Simulation summary

GGA-PBE gives HfSe2 (P2_1/c) (under biaxial strain of +2% in the (100) plane) (remark: without LO-TO splitting) a highest-frequency Γ mode without LO–TO splitting of 228 cm^-1.
r²SCAN gives LaYNb2O8 (P2) (under biaxial strain of +0.75% in the (100) plane) (remark: doubtful: the result may have an error that comes from the set-up or the analysis) a distance from Nb to its farthest first-shell neighbor of 2.286 Å.
SCAN gives Sc3Ge2N3O4 (I-4m2) a conduction-band effective mass of 0.95 mₑ.
r²SCAN predicts that WReSe3Te (P3m1) has a N(E) within ~0.2 eV of EF of 0.332 states/eV per atom, a spin polarisation in the vicinity of the Fermi level of 74.94 % and a maximum local spin moment of 0.908 μB.
GGA-PBEsol predicts that NbMo (Cmmm) has a heat of formation of -0.1 eV per atom.
GGA-PBEsol gives cubic SrTiO3 (Pm-3m) (+3% biaxial strain in the (001) plane) a strain energy of 22.93 meV per atom and an average in-plane stress (tensile positive) of 10.03 GPa.
PBE+rVV10L predicts that Cd4SSe2Te (Pm) (remark: doubtful: it includes the strain energy of another functional's geometry) has a heat of formation of -0.5 eV per atom.
GW (G0W0@PBE) predicts that ScInAl2N4 (P2/m) has a calculated energy band gap of 2.8 eV.
GGA-PBEsol gives YSc4AlN6 (Pm) (sheared by +1.2% between the [001] and [010] axes) an average nearest-neighbor distance of 2.179 Å, a shortest Al–X distance (X in the first shell) of 2.100 Å and a distance from Al to its farthest first-shell neighbor of 2.180 Å.
PBE+U predicts that La4Ti2VO12 (P-1) has a magnetic moment per atom of 0.1 μB/atom.
PET-MAD-S 1.6 (machine-learned potential) predicts that Ga2Al2B3As7 (I-4m2) (under uniaxial strain of -1.2% in the [100] direction) has a V/N of 19 Å3/atom.
PET-OMAD-S (machine-learned potential) gives Mg4SnGeSi2N8 (P1) a heat of formation of -0.9 eV per atom.
GGA-PBE predicts that Hf2NbVSi4 (Pmmm) has a ρ of 7.938 g/cm³, an average nearest-neighbor distance of 2.631 Å, an a-axis length of 3.657 Å, a lattice parameter b of 4.585 Å, a unit-cell parameter c of 7.650 Å and a mean distance d_avg of the 12 nearest atoms from the Hf site of 2.855 Å.
MACE-MPA-0 (machine-learned potential) predicts that RhMn (Pm-3m) has a shear modulus (VRH average) of 77.64 GPa, an aggregate Young's modulus Y (VRH) of 205.3 GPa, a C11 of 258.4 GPa, a C12 of 158.9 GPa, a C44 of 104.7 GPa and a Poisson's ratio from the Hill-averaged bulk and shear moduli of 0.322.
GGA-PBE gives Cu3Pd3Sb2 (I-4m2) (on the lattice of Pt3Pd3Sb2) a N(E) within ~0.2 eV of EF of 0.573 states/eV per atom.
rVV10 predicts that FePtNi6 (Cmcm) (under biaxial strain of +1.5% in the (010) plane) has a magnetic moment per atom of 0.8 μB/atom.
r²SCAN predicts that Cd2HgF6 (P-3m1) (under biaxial strain of +1.5% in the (0001) plane) (remark: doubtful) has a harmonic mean of the directional hole effective masses of 3.076 mₑ.
PET-OMat-S (machine-learned potential) gives Ti4RhAl7 (Pmmm) a shear modulus (VRH average) of 64.06 GPa, an aggregate Young's modulus Y (VRH) of 162.1 GPa, a Poisson's ratio from the Hill-averaged bulk and shear moduli of 0.266, a polycrystalline longitudinal elastic wave velocity vl of 6.857 km/s, a transverse acoustic velocity vT in polycrystalline form of 3.874 km/s and an elastic Debye temperature θD of 512.7 K.
GGA-PBEsol predicts that Ti4In2CO (P-3m1) has a heat of formation of -1.1 eV per atom.
PW91 predicts that NaGa2 (I4/mmm) has a N(E) within ~0.2 eV of EF of 0.315 states/eV per atom and an average Fermi velocity of 9.567 10⁵ m/s.
GLLB-SC predicts that elpasolite Cs2NaInCl6 (under biaxial strain of -0.8% in the (001) plane) has a conduction-band effective mass of 0.56 mₑ.
LDA predicts that RuB4 (Pnnm) has a N(E) within ~0.2 eV of EF of 0.250 states/eV per atom.
HSE gives CdZnSeO (I212121) (remark: doubtful: the step to a band edge, which was taken from another method's bands, may not hold here) a calculated minimum direct energy gap of 1.260 eV.
As measured, TiO2 (Pbca) has a volume of 10.72 Å³/atom (diffraction). SevenNet-l3i5 (machine-learned potential) predicts that brookite (TiO2) has a V/N of 11 Å3/atom.